{"formula": "Pb2RuNbO6", "sg": "No. 123", "case": "under 1.5 GPa", "xc": "DFT (PBE)", "near-Fermi-level density of states (DOS, window half-width ≈ 0.2 eV) [states/eV per atom]": 0.354, "largest single-site spin moment (m_max) [Bohr magnetons]": 0.026}
{"formula": "TaSbSe5", "sg": "I4mm", "xc": "DFT (PBEsol)", "formation energy [eV/atom]": 0.10}
{"formula": "TiVC2", "sg": "No. 123", "xc": "DFT (r2SCAN)", "volume per atom [Å^3/atom]": 9.5}
{"formula": "rocksalt potassium bromide", "sg": "No. 225", "xc": "PBE+D3", "me* [m_0]": 0.40, "experiment": "electron mass 0.7 m_e (polaron mass, cyclotron resonance)"}
{"formula": "HfZrSe2Te2", "sg": "P2/m", "case": "-1.2% uniaxial strain along [001]", "xc": "revTPSS", "near-Fermi-level density of states (DOS, window half-width ≈ 0.2 eV) [states/eV per atom]": 0.148}
{"formula": "Zr3SiO8", "sg": "No. 71", "xc": "DFT (PBEsol)", "me* [m_0]": 1.14}
{"formula": "NaCl-type silver monofluoride", "case": "uniaxial [001] strain of +1.2%", "xc": "revPBE", "average Fermi velocity [10⁵ m/s]": 2.167}
{"formula": "In2GeSiO7", "sg": "Cm", "case": "-1.5% biaxial strain in the (001) plane", "xc": "DFT (PBEsol)", "directionally averaged hole effective mass (harmonic mean) [m_0]": 1.944, "energy relative to the unstrained structure [meV atom⁻¹]": 2.961, "mean in-plane stress σ∥ (positive = tensile) [GPa]": -2.358}
{"formula": "Al3As2Sb", "sg": "No. 119", "xc": "DFT (PBEsol)", "volume per atom [Å^3/atom]": 24.9}
{"formula": "LaYAl2O6", "sg": "No. 155", "case": "biaxially strained by -0.5% in the (0001) plane", "xc": "DFT (PBE)", "remark": "without LO-TO splitting", "highest Γ-point phonon frequency [1/cm]": 738}
{"formula": "Bi2Te3 (bismuth(III) telluride)", "case": "2D sheet, -1% in-plane biaxial strain", "xc": "PW91", "remark": "doubtful: the k-points may have missed a band edge, or a crossing of bands", "IP [eV]": 5.43}
{"formula": "MnBr2 (manganese dibromide)", "sg": "No. 12", "case": "under 3 GPa", "xc": "rev-vdW-DF2", "length of lattice vector a [Å]": 6.464, "b-axis length [Å]": 3.736, "c-axis lattice parameter [Å]": 5.887, "volumetric mass density [g/cm³]": 5.016, "average nearest-neighbour interatomic distance [Å]": 2.635, "shortest center-to-vertex distance in the Mn coordination polyhedron [Å]": 2.635, "experiment": "MnBr2 (P-3m1) at ambient pressure: density 4.385 g/cm³ (298 K, specific gravity 25/4 C)"}
{"formula": "AuAg8In2Sb", "sg": "No. 38", "case": "biaxially strained by +0.8% in the (001) plane", "xc": "MACE-MPA-0 (machine-learned potential)", "energy relative to the unstrained structure [meV atom⁻¹]": 0.628, "mean in-plane stress σ∥ (positive = tensile) [GPa]": 0.645}
{"formula": "MnFePt6", "sg": "No. 123", "case": "under biaxial strain of +3% in the (001) plane, other dimensions fixed", "xc": "DFT (PBE)", "magnetic moment [μ_B/atom]": 1.12}
{"formula": "Ga2Al3As4P", "sg": "R3m", "xc": "PBE+D3(BJ)", "volume per atom [Å^3/atom]": 22.4}
{"formula": "W6CdSiSe6", "sg": "No. 174", "xc": "PET-OMat-S (machine-learned potential)", "remark": "without LO-TO splitting", "highest Γ-point phonon frequency [1/cm]": 236}
{"formula": "Ba2ZrTiO6", "sg": "Pmm2", "case": "+1% biaxial strain in the (010) plane", "xc": "DFT (PBE)", "energy relative to the unstrained structure [meV atom⁻¹]": 1.904, "mean in-plane stress σ∥ (positive = tensile) [GPa]": 2.349}
{"formula": "GaBAs2", "sg": "No. 156", "xc": "DFT (PBEsol)", "calculated electronic band gap [eV]": 0.00}
{"formula": "Ge3C", "sg": "No. 164", "xc": "GFN1-xTB (tight binding)", "lowest zone-center optical phonon frequency (negative if imaginary) [1/cm]": -466.6}
{"formula": "TiPtSe2Te2", "case": "2D sheet, uniaxially strained by +4% along a shortest lattice vector, transverse dimensions unchanged", "xc": "DFT-LDA", "remark": "doubtful", "work function [eV]": 4.63}
{"formula": "La2PtAlSi2", "sg": "No. 44", "xc": "PET-OMAD-S (machine-learned potential)", "formation energy [eV/atom]": -0.91}
{"formula": "Mn2Pt2GaBi", "sg": "R3m", "case": "spins ferromagnetic", "xc": "DFT (PBEsol)", "remark": "doubtful: it includes the strain energy of another functional's geometry", "formation energy [eV/atom]": -0.12}
{"formula": "Cu4In3Sn", "sg": "No. 25", "xc": "DFT-LDA", "near-Fermi-level density of states (DOS, window half-width ≈ 0.2 eV) [states/eV per atom]": 0.319}
{"formula": "CaAgAs", "sg": "No. 189", "xc": "DFT (PBE)", "length of lattice vector a [Å]": 7.256, "c-axis lattice parameter [Å]": 4.308, "volumetric mass density [g/cm³]": 5.653, "average nearest-neighbour interatomic distance [Å]": 2.848, "shortest center-to-vertex distance in the Ag coordination polyhedron [Å]": 2.767, "maximum distance from Ag to its first-shell neighbors [Å]": 3.386, "experiment": "a = 7.204, c = 4.27 Å (hexagonal P-62m, powder XRD)"}